Calculated properties

| crystal | symmetry | case | measured | theory | remark | calculated energy gap [eV] |
|---|---|---|---|---|---|---|
| HfSnS2Se2 | - | sheet | - | HSE | doubtful: so small a gap may close between the k-points | 0.1 |
| ordered Cd0.75Zn0.25Se | P-43m | - | - | B3LYP | - | 1.8 |
| ordered Sn0.125Ge0.75Si0.125 | Pm | - | - | LAK | - | 0.0 |
| HfSi4Ta3 | Pmmm | at 5 GPa | - | r²SCAN | - | 0.0 |
| zinc-blende AlN | - | -1% uniaxial strain along [001] | unstrained AlN (zincblende, F-43m): band gap = 5.4 eV (0 K) | RPBE | - | 3.3 |
| GeSiO4 | Cmmm | on the lattice of SnSiO4 | - | WC | - | 1.1 |
| C2SiTa | R3m | on the lattice of TiSiC2 | - | LDA | - | 0.0 |
| NaInO2 | R-3m | +2.4% biaxial strain in the (0001) plane | unstrained NaInO2 (R-3m): band gap = 3.9 eV (powder) | GW (G0W0 from PBE) | - | 3.0 |
| IRb | Fm-3m | on the lattice of RbBr | unstrained IRb (Fm-3m): band gap = 5.8 eV | HSE | - | 5.1 |
| KLiTaNbO6 | R3 | - | - | HSE | - | 4.1 |
| ordered Mg0.25Zn0.75O | P3m1 | +0.5% biaxial strain in the (0001) plane | Mg0.25Zn0.75O (alloy, P63mc): band gap = 3.83 eV (film, optical absorption) | HSE06@PBE | - | 2.9 |
| FeGeSn | Ima2 | no spin | - | GGA-PBEsol | - | 0.0 |
| hexagonal FeGe | P6/mmm | spins ferromagnetic | FeGe (hexagonal kagome (CoSn type), P6/mmm): band gap = 0 eV (metallic, no gap) | GGA-PBE | - | 0.0 |
| CO2 | C2 | - | - | GGA-PBEsol | - | 7.6 |
| MgO | Fm-3m | - | band gap = 7.6 eV | GGA-PBE | - | 4.8 |
| O4SiZr | F-43m | - | O4SiZr (I41/amd): band gap = 7.1 eV (estimate from synchrotron-excited luminescence spectra) | GGA-PBEsol | - | 5.0 |